Simulation summary

- MnRhO<sub>2</sub>(SeO<sub>3</sub>) [P-1]: r2SCAN+U+rVV10 average volume per atom 11.9 A^3/atom
- TaRhZn [Cmmm]: r2SCAN ΔH<sub>f</sub> -0.41 eV atom⁻¹
- TiCrB<sub>4</sub> [R-3m]: r2SCAN density 4.83 g/cm^3, atomization energy per atom 6.19 eV atom⁻¹, N(E<sub>F</sub>) 0.275 per eV per atom
- Nb<sub>3</sub>W<sub>3</sub>Mn<sub>7</sub> [R3m], double counting: fixed, bands: r2scan, kelvin: 600: r2SCAN+DMFT at 600 K with a fixed double counting magnetic-ion PDOS normalized to the total DOS at the poorer DMFT gap edge (0 when the gap is absent or determined by a wide band) 0.00 %
- chalcopyrite CdSnAs<sub>2</sub>: r2SCAN+rVV10 density 5.65 g/cm^3, E<sub>hull</sub> (compound itself excluded from the hull) -52 meV per atom, atomization energy per atom 2.91 eV atom⁻¹, N(E<sub>F</sub>) 0.00 per eV per atom [experimental value: density = 5.716 g/cm³ (chalcopyrite, X-ray)]
- Li<sub>2</sub>TaO<sub>3</sub> [I4/mmm]: r2SCAN ΔH<sub>f</sub> -2.46 eV atom⁻¹
- TlCu<sub>2</sub>AsS<sub>4</sub> [I-42m]: HSE06 calculated minimum direct band gap 1.71 eV
- Sr3ZrSe5 [Cmcm]: r2SCAN total magnetic moment per atom 0.00 μ_B/atom
- CsLi<sub>4</sub>MgH<sub>7</sub> [P6<sub>3</sub>mc]: r2SCAN total magnetic moment per atom 0.00 μ_B/atom
- YO [Fm-3m]: r2SCAN density 6.32 g/cm^3, atomization energy per atom 6.47 eV atom⁻¹, N(E<sub>F</sub>) 0.391 per eV per atom
- VO2(B) [C2/m]: HSE06 calculated band-gap energy 1.22 eV [experimental value: band gap = 0.6 eV (give or take 0.1, in a phase that strain holds, at an unstated temperature, by infrared spectroscopy and ellipsometry, on a twinned crystal)]
- MgBe<sub>6</sub>C<sub>2</sub>N<sub>2</sub> [I4/mmm]: r2SCAN average volume per atom 7.3 A^3/atom
- L21 Co<sub>2</sub>CrSi, j: 0.5, double counting: fixed, bands: pbesol, kelvin: 600: PBEsol+DMFT at 600 K with J = 0.5 eV and a fixed double counting magnetic-ion PDOS normalized to the total DOS at the poorer DMFT gap edge (0 when the gap is absent or determined by a wide band) 0.00 %
- RbInGeCl6 [P-1]: r2SCAN ΔH<sub>f</sub> -1.45 eV atom⁻¹
- CaNi<sub>5</sub>H<sub>7</sub> [P6<sub>3</sub>mc]: r2SCAN (remark: the magnetic order is undecided) maximum magnetic moment on an individual atom 0.18 μB, magnetisation μ<sub>0M</sub> 0.02 T, magnitude of the spin polarisation P at the Fermi energy 8 %, E(lowest non-FM order) − E(FM) 1 meV per magnetic atom
- CoPd<sub>3</sub>Zn<sub>4</sub> [Im-3m], NM calculation: r2SCAN density 9.98 g/cm^3, atomization energy per atom 3.24 eV atom⁻¹, N(E<sub>F</sub>) 0.262 per eV per atom